Simulation summary

- KO3Br(11-20) surface in R3m, 6.0 Å thin film: PBE+D3(BJ) calculated Eg^dir 4.593 eV
- gamma-gallium selenide in R3m, 2D sheet, layer count 1: GLLB-SC calculated Eg^dir 3.418 eV; vs measured: GaSe (R3m): band gap 3.5 eV (film, doped, 1 layer, 77 K, Scanning tunnelling spectroscopy)